First-principles data

[r2SCAN] Nd2GeO5 [P21/c], (100) surface (remark: about 0.6 eV more on a face of like energy; 4f levels left out): semilocal EA = 1.36 eV, semilocal ionization energy = 6.00 eV
[r²SCAN+U] triclinic BFe7O32P8(10-2) surface [P1] (remark: perhaps lowered by a distortion): specific surface energy = 0.6 J/m²
[r²SCAN+rVV10] YScBiO [P4/nmm]: ΔHf = -1.9 eV/atom
[r2SCAN] orthorhombic HfSc3Si8 [Pmm2]: crystal density = 4.47 g/cc, ΔE vs. competing phases = 48 meV/atom, atomisation energy per atom = 5.18 eV/atom, electronic density of states at the Fermi level N(EF) = 0.29 per eV per atom
[r2SCAN] tetragonal NiPd2 [I4/mmm]: compression modulus = 188 GPa
[r2SCAN] Ga4TiO8 [C2/m]: cell volume per atom = 11 Å³ per atom
[r2SCAN] LaSbO [P21/m]: cell volume per atom = 24 Å³ per atom
[r2SCAN] triclinic Ca32N32TaTi7(1-10) surface [P1]: specific surface energy = 0.9 J/m²
[r2SCAN] monoclinic BaO15Pb4Zr5 [Cm]: net spin moment = 0.0 μB per atom
[r²SCAN+U+rVV10] Cu2MgO4 [I41/amd]: crystal density = 4.66 g/cc, ΔE vs. competing phases = 117 meV/atom
[r2SCAN] tetragonal Ag16AsB8In7S32(102) surface [I-4]: specific surface energy = 0.3 J/m²
[r²SCAN+rVV10] trigonal HInSnSr(11-22) surface [P3m1] (remark: may be polar): specific surface energy = 0.8 J/m²
[r2SCAN] Tl2SnSb [P4mm], (103) surface: specific surface energy = 0.3 J/m²
[r2SCAN] orthorhombic Fe2Ir [Cmcm]: ΔHf = -0.2 eV/atom
[r2SCAN] cubic ordered Hf0.5Zr0.5Os [Fm-3m]: calculated bandgap energy = 0.0 eV
[r2SCAN] cubic Cu3Mn [Pm-3m]: maximum local moment m_max = 3.94 Bohr magnetons, spontaneous magnetization = 0.00 T, magnitude of the spin polarization at the Fermi level = 0.00 %, magnetic energy difference ΔE = E_other − EFM (lowest-energy other order) = -58 meV per magnetic atom
[an optimally tuned hybrid (PBE-based)] orthorhombic BaO3Zn2 [Immm]: tuned SR EXX fraction = 24.8 %, second central moment of the Wannier function used in the tuning procedure = 1.42 Å²
[r2SCAN] orthorhombic BiO4W [Cmcm]: shear modulus μ = 69 GPa, Young's modulus of elasticity = 179 GPa
[r²SCAN+rVV10] gray antimony (Sb), non-spin-polarized: crystal density = 6.59 g/cc, atomisation energy per atom = 2.80 eV/atom, electronic density of states at the Fermi level N(EF) = 0.074 per eV per atom [measured: Sb (A7, R-3m): density = 6.62 g/cm³; Sb (rhombohedral, R-3m): cohesive energy = 262.3 kJ/mol (atomisation enthalpy at 298 K)]
[r2SCAN] hexagonal AsNaSr [P-62m]: crystal density = 3.80 g/cc, ΔE vs. competing phases = -74 meV/atom, atomisation energy per atom = 2.98 eV/atom
[r2SCAN] trigonal Ba2KNb3O9 [P-3m1]: elongation of the crystal's equilibrium form = 1, flatness of the equilibrium crystal habit = 1.04, surface area fraction of the dominant form on the equilibrium crystal shape = 24 %, weighted surface energy of the Wulff shape = 1.22 J/m², formation energy E_f of 5 nm NPs = -2.901 eV/atom, sphericity Ψ of the equilibrium particle shape = 0.94
[r2SCAN] orthorhombic B4Ir5Th2 [Fmmm]: cell volume per atom = 14 Å³ per atom
[r2SCAN] orthorhombic AgO13P4Ta [P2_12_12_1]: cell volume per atom = 14 Å³ per atom [measured: volume = 13.36 Å³/atom (diffraction)]
[r2SCAN] monoclinic Pt2Rh5(31-1) surface [C2/m]: vacuum work function = 5.3 eV